compound & space group & case & expt. & functional & largest spin moment on one atom [μB] \\
\hline
orthorhombic Sc$_9$Ni$_5$Ge$_8$ & Immm & - & - & DFT-PBE & 0.000 \\
Na2Li6MnO6 & P63cm & - & - & PBE+U & 2.880 \\
orthorhombic Y-114 & Cmc2$_1$ & - & BaYCo4O7 (orthorhombic Pbn2_1, Pna21): ordered moment = 3.29 μB (for Co, 2 K, Co in triangular layers, neutron diffraction) & DFT (r2SCAN) & 2.800 \\
triclinic LiMnCu$_2$F$_7$ & P-1 & - & - & PBE+U & 4.650 \\
monoclinic CaLaV$_2$O$_6$ & P2$_1$ & - & - & DFT (r2SCAN) & 1.490 \\
VSeTe & - & sheet & - & hybrid DFT (HSE06) & 1.265 \\
monoclinic MnZnS$_2$ & Cm & biaxial ε$_∥$ = +2%, (010) plane & - & DFT (LDA) & 3.846 \\
orthorhombic La$_3$NiMnO$_8$ & Cmcm & - & - & PBE+U & 1.970 \\
rhombohedral Mn$_3$Cu$_2$TeO$_8$ & R-3m & - & - & PBE+U & 4.370 \\
rhombohedral nickel monoxide & R-3m & - & ordered moment = 1.8 μB (NaCl type, rhombohedrally distorted, for Ni) & RPBE & 1.416 \\
VHfZrNbO8 & I-4 & at 6 GPa & - & DFT-PBEsol & 1.349 \\
NiCO3 & R-3c & - & ordered moment = 1.9 μB (for Ni, at 4.5 K, by neutron diffraction, on a powder) & DFT (r2SCAN) & 1.668 \\